Computed values

Calculations on rhombohedral GeSb₂SeTe₃ in R3m with r2SCAN yield a calculated largest energy gap near the Fermi level of 0.429 eV and a calculated electronic gap between occupied and empty levels of 0.429 eV.
Calculations on a neutral Se interstitial in TeSe5 in P1 (30-atom cell) with RPBE yield a calculated largest energy gap near the Fermi level of 0.787 eV and a calculated electronic gap between occupied and empty levels of 0.787 eV.
Experiment gives undoped C (phase not stated) a band gap of 5.4 eV. Calculations on N substituting for C in rhombohedral graphite (C) in R-3m (1 in 32) with PBE yield a calculated largest energy gap near the Fermi level of 0.215 eV and a calculated electronic gap between occupied and empty levels of 0.000 eV.
With rSCAN, we obtain for a Cd-on-Zn substitution (CdZn) (site 6 of 6) in trigonal Zn₃S₂Se in P3m1 (substitution level 1/18) a calculated largest energy gap near the Fermi level of 1.915 eV and a calculated electronic gap between occupied and empty levels of 1.915 eV.
Experimentally, Cd0.75Hg0.25Te (alloy, F-43m) has an optical gap of 1.15 eV (film, electrodeposited as x = 0.72, annealed at 300 C with Hg loss, optical absorption). With PBE, we obtain for Cl substituting for Te in Cd3HgTe4 in P-43m (1 in 16) a calculated largest energy gap near the Fermi level of 0.459 eV and a calculated electronic gap between occupied and empty levels of 0.000 eV.
In experiments on undoped Si3N4 (amorphous), the band gap is 5.0 eV (stoichiometric). With HSE06@PBE, we obtain for C substituting for N (site 2 of 2) in β-Si3N4 in P63/m (1 in 24) a calculated largest energy gap near the Fermi level of 2.748 eV, a calculated electronic gap between occupied and empty levels of 2.325 eV, a net μ_spin per cell of 1 μB and a highest spin magnetic moment among all atomic sites of 0.226 μB.
As measured, Ba0.5Sr0.5TiO3 (alloy, Pm-3m) has an optical gap of 3.2 eV (film, spin-coated at 8000 rpm on Si(100), annealed 850 C, reflectance Tauc plot). With PBE0, we obtain for a Fe-on-Ti substitution (FeTi) (6-fold site) in tetragonal ordered Ba₀.₅Sr₀.₅TiO₃ in P4mm (substitution level 1/6) (remark: doubtful) a calculated largest energy gap near the Fermi level of 1.622 eV.
With HSE03, we obtain for a La-on-Sc substitution (LaSc) in orthorhombic scandium tantalate in Pnc2 (substitution level 1/4) a calculated largest energy gap near the Fermi level of 4.703 eV and a calculated electronic gap between occupied and empty levels of 4.703 eV.
In the lab, undoped MgTe (β, wurtzite, P63mc) shows a band gap of 3.49 eV (direct). With HSE06, we obtain for a neutral native Mg interstitial (Mgᵢ) in wurtzite magnesium telluride in P6₃mc (cell size N_atoms = 36) a calculated largest energy gap near the Fermi level of 1.921 eV and a calculated electronic gap between occupied and empty levels of 0.541 eV.
With GFN1-xTB (tight binding), we obtain for C substituting for N (site 2 of 3) in B2NP in Cm (1 in 6) a calculated largest energy gap near the Fermi level of 1.742 eV and a calculated electronic gap between occupied and empty levels of 0.000 eV.
With HSEsol, we obtain for CdZnS2 in P3m1 a calculated largest energy gap near the Fermi level of 2.342 eV and a calculated electronic gap between occupied and empty levels of 2.342 eV.
In the lab, W0.5Mo0.5SSe (alloy, P63/mmc) shows an optical gap of 1.74 eV (nanostructure, UV-Vis absorbance). With PBE+D3(BJ), we obtain for neutral S on the Se site (SSe) (site 3 of 4) in trigonal ordered W₀.₅Mo₀.₅SSe in P3m1 (cell size N_atoms = 36) a calculated largest energy gap near the Fermi level of 0.429 eV and a calculated electronic gap between occupied and empty levels of 0.429 eV.
Calculations on a neutral Na vacancy in Na2ThF6 in P-62m (27-atom cell) with r2SCAN+rVV10 yield a calculated largest energy gap near the Fermi level of 7.327 eV and a calculated electronic gap between occupied and empty levels of 0.000 eV.
Experimentally, undoped ZnS (8H, P63mc) has a band gap of 3.83 eV. With PBE0@PBE, we obtain for Se substituting for S (site 1 of 4) in 8H-ZnS in P63mc (1 in 24) a calculated largest energy gap near the Fermi level of 3.828 eV and a calculated electronic gap between occupied and empty levels of 3.828 eV.
Calculations on neutral Na on the As site (NaAs) in tetragonal NaZnAs in P4/nmm (24-atom supercell at +2.25% (001) epitaxial strain) with r2SCAN yield a calculated largest energy gap near the Fermi level of 0.412 eV and a calculated electronic gap between occupied and empty levels of 0.000 eV.
With PW91, we obtain for neutral Bi on the I site (BiI) in rhombohedral AgBiAsI in R3m (cell size N_atoms = 28) a calculated largest energy gap near the Fermi level of 0.270 eV and a calculated electronic gap between occupied and empty levels of 0.000 eV.
Calculations on a sheet of lead chloride with HSE06 yield a calculated largest energy gap near the Fermi level of 4.035 eV and a calculated electronic gap between occupied and empty levels of 4.035 eV.
With r2SCAN, we obtain for a Mg-on-Sb substitution (MgSb) in orthorhombic Cu₂BiSbS₄ in Pmn2₁ (substitution level 1/4) a calculated largest energy gap near the Fermi level of 0.836 eV and a calculated electronic gap between occupied and empty levels of 0.000 eV.
Calculations on monoclinic ordered Hf₁.₅Zr₁.₅N₂O₃ in Cm with r2SCAN+D3(BJ)-ATM yield a calculated largest energy gap near the Fermi level of 3.268 eV and a calculated electronic gap between occupied and empty levels of 3.268 eV.
Calculations on Sc6InAlN8 in Pmmm with PW91 yield a calculated largest energy gap near the Fermi level of 0.547 eV and a calculated electronic gap between occupied and empty levels of 0.547 eV.
Experimentally, undoped CdGa2Se4 (defect chalcopyrite, I-4) has a band gap of 2.43 eV (298 K). With r2SCAN+D4, we obtain for a neutral Se vacancy defect (VSe) in defect chalcopyrite cadmium gallium selenide in I4̄ (cell size N_atoms = 35) a calculated largest energy gap near the Fermi level of 2.011 eV and a calculated electronic gap between occupied and empty levels of 2.011 eV.
Calculations on trigonal ordered In₀.₅Ga₀.₅Se in P3̄m1 ((0001) biaxial strain, ε∥ = -1.2%) with optB86b-vdW yield a calculated largest energy gap near the Fermi level of 0.590 eV and a calculated electronic gap between occupied and empty levels of 0.590 eV.
Measurements on undoped LiNbO3 (R3c) find an optical gap of 3.7 eV (single crystal). Calculations on Cl substituting for O in ferroelectric LiNbO3 in R3c (1 in 24) with PBEsol yield a calculated largest energy gap near the Fermi level of 2.916 eV and a calculated electronic gap between occupied and empty levels of 0.000 eV.
With PBEsol0, we obtain for rhombohedral B₂SbAs in R3m a calculated largest energy gap near the Fermi level of 1.938 eV and a calculated electronic gap between occupied and empty levels of 1.938 eV.
Calculations on a neutral S vacancy defect (VS) in orthorhombic rubidium sulfide in Pnma (cell size N_atoms = 24) with HSE06@PBE yield a calculated largest energy gap near the Fermi level of 2.210 eV and a calculated electronic gap between occupied and empty levels of 0.891 eV.
Measurements on Al2O3 (α, R-3c) find a band gap of 8.7 eV (single crystal). Calculations on Al2O3 in R3m with HSE06 yield a calculated largest energy gap near the Fermi level of 5.754 eV and a calculated electronic gap between occupied and empty levels of 5.754 eV.
Calculations on Ca2Mg4AsBi3 in P3m1 with HSEsol yield a calculated largest energy gap near the Fermi level of 0.998 eV and a calculated electronic gap between occupied and empty levels of 0.998 eV.
Calculations on B substituting for Ge in GeSi2N4 in Cc (1 in 4) with GFN1-xTB (tight binding) yield a calculated largest energy gap near the Fermi level of 3.286 eV and a calculated electronic gap between occupied and empty levels of 0.000 eV.
Calculations on trigonal Cd₂Zn₄S₅Se in P3m1 with LDA yield a calculated largest energy gap near the Fermi level of 0.474 eV and a calculated electronic gap between occupied and empty levels of 0.474 eV.
With HSE03, we obtain for a neutral Se vacancy defect (VSe) in a sheet of tungsten diselenide (cell size N_atoms = 36) a calculated largest energy gap near the Fermi level of 1.596 eV and a calculated electronic gap between occupied and empty levels of 1.596 eV.
With HSE06@PBE, we obtain for a neutral native S interstitial (Sᵢ) in trigonal ordered In₀.₅Ga₀.₅S₀.₇₅Se₀.₂₅ in P3m1 (cell size N_atoms = 32) a calculated largest energy gap near the Fermi level of 1.553 eV and a calculated electronic gap between occupied and empty levels of 1.553 eV.
With HSE06@PBE, we obtain for a F-on-O substitution (FO) (site 1 of 3) in a sheet of PAsO₄ (substitution level 1/16) a calculated largest energy gap near the Fermi level of 2.733 eV, a calculated electronic gap between occupied and empty levels of 2.567 eV, a net μ_spin per cell of 1 μB and a highest spin magnetic moment among all atomic sites of 0.353 μB.